Calculations on BCuSe2 (space group P3m1) with LDA yield a density of states within about 0.2 eV of the Fermi level of 0.264 states/eV per atom and a mean Fermi velocity of 3.590 10⁵ m/s. With PBEsol, we obtain for Cd2S3SeZn2 (space group P3m1) a volume of 22.6 Å³/atom. With PBEsol0, we obtain for FeSi-type RuSi (space group P213) (at 3 GPa) (remark: doubtful: the step to a band edge, which was taken from another method's bands, may not hold here) a calculated smallest direct gap of 1.471 eV. In experiments on RuSi (P213) at ambient pressure, the band gap is 0.26 eV (electrical transport). Calculations on RbCd4As3 (rubidium cadmium arsenide) (space group R-3m) (-1% biaxial strain in the (0001) plane) with LDA yield a volume of 25.0 Å³/atom. Experimentally, unstrained RbCd4As3 (R-3m) has a volume of 26.70 Å³/atom (200 K, diffraction). With WC, we obtain for AsNb2O10Ta (space group Pm) (remark: doubtful: it includes the strain energy of another functional's geometry) an energy of formation of -2.23 eV/atom. With PBEsol, we obtain for RuCo3Si4 (ruthenium cobalt silicide) (space group R3) (+4.5% biaxial strain in the (10-10) plane) a volume of 11.9 Å³/atom. Calculations on Ba2HfReO6 (barium hafnium rhenium oxide) (space group P4/mmm) with SevenNet-l3i5 (machine-learned potential) yield an elastic constant C44 of 64.73 GPa. With PBE+D3, we obtain for Al5NP4 (space group Imm2) (+1.6% uniaxial strain along [010], other dimensions held) a calculated band gap of 0.53 eV. With PET-OMat-S (machine-learned potential), we obtain for the Mn-Ga-Al compound MnGa2Al (space group Fm-3m) (remark: not the ground state) an elastic constant C11 of -23.56 GPa, an elastic constant C12 of 78.27 GPa and an elastic constant C44 of -12.30 GPa. Calculations on Hf4Ni7Ge6 (space group Im-3m) (-0.8% uniaxial strain along [001]) with PBEsol yield a volume of 14.0 Å³/atom. With PBEsol, we obtain for Pb2HfRuO6 (lead hafnium ruthenium oxide) (space group I4mm) a volume of 13.1 Å³/atom. Calculations on rock-salt hafnium(III) nitride (space group Fm-3m) with optB88-vdW yield a volume of 11.6 Å³/atom. Measurements on it find a volume of 11.53 Å³/atom (diffraction). With PET-OMat-S+D3(BJ) (machine-learned potential), we obtain for SSeW (space group P-3m1) a shear modulus (Hill average) of 37.70 GPa, a Young's modulus (Hill average) of 93.43 GPa, an elastic constant C11 of 211.0 GPa, an elastic constant C12 of 45.29 GPa, an elastic constant C13 of 15.26 GPa and an elastic constant C33 of 62.84 GPa. With WC, we obtain for ScInO3 (scandium indium oxide) (space group R32) (+1.6% uniaxial strain along [11-20]) a calculated band gap of 2.76 eV. Calculations on rutile iron difluoride (+2% biaxial strain in the (001) plane, other dimensions held) with WC yield a net moment of 0.00 μB/atom. Experimentally, FeF2 (amorphous) has a saturation moment per atom of 1.3 μB (film, approximate; saturated at high field, below 21 K, magnetization). With LDA, we obtain for Pt5S7Se3 (space group P3m1) (P3m1 order with 30% unlike pairs) (remark: doubtful: it includes the strain energy of another functional's geometry) an energy of formation of -0.48 eV/atom. With PBEsol, we obtain for Zn2TiSnO6 (zinc titanium tin oxide) (space group R3) (remark: doubtful) a hole mass (harmonic mean over directions) of 1.286 m_e. Calculations on Ag2GaAlTe4 (silver gallium aluminum telluride) (space group I-4) with PBE yield a mean electron mass of 0.07 m_e. Calculations on GaAlAsSb (space group R3m) (+1% biaxial strain in the (0001) plane) with PBE yield a volume of 27.4 Å³/atom. With r²SCAN+SOC, we obtain for Ca3GeS (space group Pm-3m) (remark: doubtful: it includes the strain energy of another functional's geometry) an energy of formation of -1.10 eV/atom. Calculations on TaPbS2 (tantalum lead sulfide) (space group P63/mmc) with AM05 (remark: doubtful) yield a density of states within about 0.2 eV of the Fermi level of 0.364 states/eV per atom. With PBEsol, we obtain for GeNi2Si (space group P21/m) (+2.4% uniaxial strain along [100]) a longest distance from Ge to its first shell of neighbours of 2.788 Å and a mean transverse strain of -0.872 %. Calculations on hexagonal lanthanum sesquioxide (space group P-3m1) (-2% uniaxial strain along [0001]) with PBE yield a lattice constant a of 3.958 Å, a lattice constant c of 6.059 Å, a density of 6.583 g/cm³, a mean distance to the nearest neighbour of 2.445 Å, a shortest distance from La to its first shell of neighbours of 2.375 Å and a longest distance from La to its first shell of neighbours of 2.728 Å. In experiments on unstrained La2O3 (P-3m1), a = 3.935, c = 6.128 Å. In experiments on unstrained La2O3 (hexagonal, P-3m1), the density is 6.51 g/cm³ (X-ray). Calculations on PtCo3Si4 (platinum cobalt silicide) (space group P4mm) with PET-OMat-S (machine-learned potential) (remark: without LO-TO splitting) yield a top optical phonon of 396 cm-1.